Simulation summary

PBEsol gives Na2Be3S4 (P-6m2) (-1.2% biaxial strain in the (0001) plane) a V/N of 20 Å³/atom.
vdW-DF-cx gives tetragonal CuSe (P4/nmm, No. 129) a V/N of 19 Å³/atom. Measurements on CuSe (P63/mmc) find a volume of 19.31 Å³/atom (diffraction).
MACE-MPA-0 (machine-learned potential) gives GaInN2 (R-3m) a V/N of 11 Å³/atom.
LAK gives Hf3SiO8 (Immm) (-0.75% biaxial strain in the (100) plane) a V/N of 11 Å³/atom.
r2SCAN predicts that Sr2HfSnO6 (C2/m) has a V/N of 13 Å³/atom.
PBE predicts that tetragonal ordered SrZr0.5Hf0.5O3 (P4/mmm, No. 123) has a V/N of 14 Å³/atom.
PBEsol gives orthorhombic MoFe2B4 (Immm, No. 71) (ε_[010] = -1.5%, uniaxial) a V/N of 8 Å³/atom. As measured, unstrained MoFe2B4 (Immm) has a volume of 8.47 Å³/atom (diffraction).
PBE predicts that monoclinic ordered ZnIn0.5Al1.5O4 (Cm, No. 8) (-3% (010) biaxial strain) has a V/N of 10 Å³/atom.
PBE predicts that cotunnite (PbCl2) (Pnma, No. 62) (+2.4% (010) biaxial strain) has a V/N of 29 Å³/atom. Experiment gives unstrained PbCl2 (Pnma) a volume of 25.91 Å³/atom (diffraction).
PBEsol predicts that rhombohedral CoAg (R-3m, No. 166) (ε_[0001] = +1.5%, uniaxial) has a V/N of 14 Å³/atom.
LDA gives AlF3 (Pm-3m) a V/N of 11 Å³/atom. Measurements on AlF3 (R-3c) find a volume of 10.90 Å³/atom (diffraction).
PBEsol gives 15R-SiC (R3m, No. 160) (-1% (0001) biaxial strain) a V/N of 10 Å³/atom. Experiment gives unstrained SiC (P3m1) a volume of 10.33 Å³/atom (diffraction).
optB88-vdW gives infinite-layer SrFeO2 (ferromagnetic order) a V/N of 13 Å³/atom. Measurements on SrFeO2 (P4/mmm) find a volume of 13.84 Å³/atom (diffraction).
r2SCAN predicts that Nb2CSi (R-3m) has a V/N of 14 Å³/atom.
Stillinger-Weber (force field) gives R8 Si (ε_[0001] = +0.5%, uniaxial) a V/N of 18 Å³/atom. When unstrained Si (Fd-3m) is measured, the volume is 20.02 Å³/atom (diffraction).
LDA predicts that orthorhombic Pb2TiVSe6 (Pmm2, No. 25) has a V/N of 25 Å³/atom.
PBE gives cubic CsOs2S6 (Fd-3m, No. 227) a V/N of 25 Å³/atom.
r2SCAN predicts that orthorhombic BiSbO4 (Cmmm, No. 65) (P = 12 GPa) has a V/N of 13 Å³/atom. As measured, BiSbO4 (C2/c) at ambient pressure has a volume of 12.86 Å³/atom (293 K, diffraction).
PW91 predicts that rhombohedral ScBiO3 (R3c, No. 161) has a V/N of 14 Å³/atom. As measured, ScBiO3 (C2) has a volume of 13.73 Å³/atom (diffraction).
rev-vdW-DF2 gives tetragonal Cd4SnSeTe4 (P4mm, No. 99) (remark: doubtful: the cell's symmetry or starting geometry may have kept it from a lower structure) a V/N of 26 Å³/atom.
PBEsol gives CuGaO2 (R3m) (+2.25% uniaxial strain along [11-20]) a V/N of 12 Å³/atom. In the lab, unstrained CuGaO2 (R-3m) shows a volume of 11.32 Å³/atom (diffraction).
rSCAN predicts that CuPt-ordered GaP0.5As0.5 (R3m, No. 160) has a V/N of 22 Å³/atom.
PBEsol predicts that rhombohedral ZnNi3O4 (R-3m, No. 166) (-2% (0001) biaxial strain) has a V/N of 9 Å³/atom.
SevenNet-l3i5 (machine-learned potential) gives RbNbS3 (Amm2) a V/N of 25 Å³/atom.